First-principles data

According to r2SCAN+rVV10, C₁₅H₁₁NO₂S₆ (space group #2) has an atomic volume of 12 A^3/atom.
According to r2SCAN, Rh₅Zn₄Ga (space group #123) has an atomic volume of 13 A^3/atom.
According to r2SCAN, Ti₂Rh₂BiSb (space group #6) has an atomic volume of 20 A^3/atom.
According to r2SCAN, Zr6MnAu2 (space group P-62m) has an atomic volume of 20 A^3/atom.
According to r2SCAN, K₅BrO₆ (space group #12) has an atomic volume of 17 A^3/atom.
At the r2SCAN level, ScHfFeRu (space group #99) shows an atomic volume of 16 A^3/atom.
According to r2SCAN+rVV10, PbLaInCl6 (space group P-31c) has an atomic volume of 34 A^3/atom.
At the r2SCAN level, CsPt(PO4)2 (space group R-3) shows an atomic volume of 15 A^3/atom.
At the r2SCAN level, BaCu2Zn2 (space group C2/c) shows an atomic volume of 21 A^3/atom.
At the r2SCAN level, NdPuN₂I (space group #11) shows an atomic volume of 24 A^3/atom.
According to r2SCAN+rVV10, Rb3Sc2TiTe6 (space group C2/m) has an atomic volume of 33 A^3/atom.
According to r2SCAN, ZrTiGe (space group P-62m) has an atomic volume of 18 A^3/atom.
At the r2SCAN level, RhNbO₄ (space group #12) shows an atomic volume of 13 A^3/atom.
At the r2SCAN level, Ba₄ZnIn₃ (space group #123) shows an atomic volume of 38 A^3/atom.
According to r2SCAN, Na₃YPu₂S₆ (space group #12) has an atomic volume of 23 A^3/atom.
According to r2SCAN+rVV10, C₃H₆BrLiN₂ (space group #14) has an atomic volume of 12 A^3/atom. When C3H6BrLiN2 (P21/c) is measured, the volume is 12.48 Å³/atom (200 K, diffraction).
At the r2SCAN level, Zr₄IrN₂ (space group #63) shows an atomic volume of 16 A^3/atom.
At the r2SCAN level, YRh₃H₆ (space group #155) shows an atomic volume of 8 A^3/atom.
According to r2SCAN, Pd₂Si (space group #62) has an atomic volume of 14 A^3/atom. When Pd2Si (P-62m) is measured, the volume is 13.94 Å³/atom (diffraction).
At the r2SCAN level, CaRh2 (space group Fd-3m) shows an atomic volume of 18 A^3/atom.
At the r2SCAN level, YSc₂Ni₂ (space group #127) shows an atomic volume of 19 A^3/atom.
According to r2SCAN, V₅Al₃ (space group #139) has an atomic volume of 14 A^3/atom.
According to r2SCAN, Ir4Sn3Si (space group Pm) has an atomic volume of 18 A^3/atom.
According to r2SCAN+rVV10, ZrSn₂F₈ (space group #12) has an atomic volume of 17 A^3/atom.